{"compound": "Y6Ir2O", "space_group": "P21/c", "system": "(001) surface", "method": "r2SCAN", "adsorption energy of H by r2SCAN [eV]": -1.188, "adsorption energy of CO by r2SCAN [eV]": -2.74, "adsorption energy of H less that of CO by r2SCAN [eV]": 1.55}
{"compound": "Li5TaO5", "space_group": "C2/m", "system": "Ti atom occupying a Ta lattice site (TiTa)", "method": "the study of a defect (r²SCAN, along one configuration coordinate)", "width of the defect's emission band at half its height, at 300 K [eV]": 0.78, "defect's Huang-Rhys factor": 20.6}
{"compound": "Mg3SeS2", "space_group": "Cc", "method": "r2SCAN", "formation energy [eV per atom]": -1.58}
{"compound": "Sr2IrAl", "space_group": "Amm2", "method": "r2SCAN", "shear modulus [GPa]": 19, "Young's modulus [GPa]": 48}
{"compound": "Ga4SnSb2Te", "space_group": "I-42m", "system": "neutral vacant Te site (VTe)", "method": "r2SCAN", "change of the net moment by a vacancy [μB]": 0.00}
{"compound": "Zn2SiO4-IV", "method": "HSE06", "calculated least direct gap [eV]": 4.65, "lab value": "Zn2SiO4 (willemite, R-3): band gap 5.4 eV"}
{"compound": "Zn2GeSe4", "space_group": "I-42m", "method": "r²SCAN+rVV10", "static permittivity that screens a point charge": 9.5}
{"compound": "Pb3TeO6", "space_group": "C2/m", "method": "vdW-DF-cx", "formation energy [eV per atom]": -1.17}
{"compound": "CuGa2SbTe2", "space_group": "I-4m2", "method": "HSE06", "calculated least direct gap [eV]": 0.59, "calculated band gap with spin-orbit coupling [eV]": 0.35}
{"compound": "Zr3SnC", "space_group": "Cmcm", "method": "r2SCAN", "volume [Å³ per atom]": 19.0}
{"compound": "LiPd2Sb2", "space_group": "C2/m", "method": "r2SCAN", "formation energy [eV per atom]": -0.51}
{"compound": "ZnSb2", "space_group": "P43212", "system": "Sn on Sb's site", "method": "the study of a defect (r²SCAN, against HSE06's band edges)", "defect's formation energy in mid-gap, under the growth that favours it [eV]": 0.64}
{"compound": "CdIn4P4Se", "space_group": "R3m", "method": "G0W0 with the Wannier-Mott model (from r²SCAN)", "remark": "with the binding by the Wannier-Mott model", "calculated optical gap by G0W0 and the Bethe-Salpeter equation [eV]": 1.29, "energy of the lowest direct exciton by G0W0 and the Bethe-Salpeter equation [eV]": 1.29}
{"compound": "SrNi3Ge2", "space_group": "P6_3/mmc", "method": "r2SCAN", "volume [Å³ per atom]": 16.6}
{"compound": "CaV4O8", "space_group": "Cm", "method": "r²SCAN+U", "energy of a vacancy of O in a face [eV]": 3.80}
{"compound": "Tl2O3", "space_group": "Ia-3", "method": "r²SCAN+rVV10", "volume [Å³ per atom]": 14.7, "lab value": "volume 14.62 Å³/atom (diffraction)"}
{"compound": "BaLa3Te4", "space_group": "Cmmm", "method": "r²SCAN+rVV10", "bulk modulus [GPa]": 52}
{"compound": "Ba3MgSb2O9", "space_group": "P63/mmc", "method": "r2SCAN", "shear modulus [GPa]": 58, "Young's modulus [GPa]": 147}
{"compound": "BaSrMgTeO6", "space_group": "F-43m", "method": "HSE06", "calculated band gap [eV]": 4.24}
{"compound": "HfGeSe(001) slab", "space_group": "P4/nmm", "method": "r²SCAN+rVV10", "surface energy [J/m²]": 0.49}
{"compound": "MgHgTe2", "space_group": "R3m", "method": "r²SCAN with spin-orbit coupling", "linear coefficient of the conduction edge's spin splitting in r2SCAN [eV Å]": 1.03, "share of Rashba's pattern in the conduction edge's spins in r2SCAN [%]": 100, "share of the conduction edge's spins on one axis in r2SCAN [%]": 50, "overall share of the conduction edge's spins on one axis in r2SCAN [%]": 50, "valley splitting of the valence edge in r2SCAN [meV]": 0.000}
{"compound": "Ba5V5O14", "space_group": "Cm", "method": "r²SCAN+rVV10", "largest atomic moment [μB]": 1.63, "magnetisation [T]": 0.03, "lead of parallel spins over the best other order [meV per magnetic atom]": -5}
{"compound": "CaSe3", "space_group": "P-42_1m", "method": "r2SCAN", "bulk modulus [GPa]": 41}
{"compound": "Zr4AlN2", "space_group": "Cmcm", "method": "PBEsol", "bulk modulus [GPa]": 171}